Computed values

Formula; Space group; System; Method; Result; measured
K2B2Se7; P-1; -; hybrid DFT (HSE06); "calculated largest gap near E_F 2.700 eV; calculated highest occupied to lowest unoccupied eigenvalue gap 2.700 eV"; -
MgC5P2H16O9Cl2; P-1; neutral missing C atom (site 3 of 5), 70-atom host supercell; HSE06+D3(BJ); "calculated largest gap near E_F 6.288 eV; calculated highest occupied to lowest unoccupied eigenvalue gap 6.288 eV"; -
huntite CaMg3C4O12; -; S-on-O substitution (site 2 of 3), site fraction 1/24; DFT (PBEsol); "calculated largest gap near E_F 3.361 eV; calculated highest occupied to lowest unoccupied eigenvalue gap 3.361 eV"; -
BaBr2F8; I-4; neutral missing Br atom, 44-atom host supercell; DFT (r2SCAN); "calculated largest gap near E_F 2.203 eV; calculated highest occupied to lowest unoccupied eigenvalue gap 0.000 eV"; -
pyrite-type SnO2; Pa-3; Pt substituting for Sn, 1 in 16; hybrid DFT (HSE06); "calculated largest gap near E_F 2.381 eV; calculated highest occupied to lowest unoccupied eigenvalue gap 2.381 eV"; undoped SnO2 (phase not stated): band gap 3.6 eV (macroscopic bulk)
MgTe; P42/mnm; -; DFT (r2SCAN); "calculated largest gap near E_F 3.085 eV; calculated highest occupied to lowest unoccupied eigenvalue gap 3.085 eV"; MgTe (F-43m): band gap 3.5 eV (quoted in the Experimental column of Table 1)
CuInTe2; I-42d; Sb substituting for Cu, 1 in 8; PBE0; "calculated largest gap near E_F 0.764 eV; maximum spin magnetic moment on a single atom 0.000 μ_B"; undoped CuInTe2 (chalcopyrite, I-42d): band gap 0.96 eV (300 K)
ilmenite-type ZnTiO3; -; As-on-Ti substitution, site fraction 1/8; DD-r²SCANH; "calculated largest gap near E_F 2.767 eV; calculated highest occupied to lowest unoccupied eigenvalue gap 1.734 eV; cell spin magnetic moment 1 μ_B; maximum spin magnetic moment on a single atom 0.204 μ_B"; undoped ZnTiO3 (R-3): band gap 3.06 eV